r2SCAN meta-GGA gives melilite-type Sr<sub>2</sub>ZnGe<sub>2</sub>OS<sub>6</sub> a lattice constant a of 9.449 angstrom and a c of 6.204 angstrom. When it is measured, a = 9.432 Å (single crystal, 296 K, single-crystal X-ray diffraction).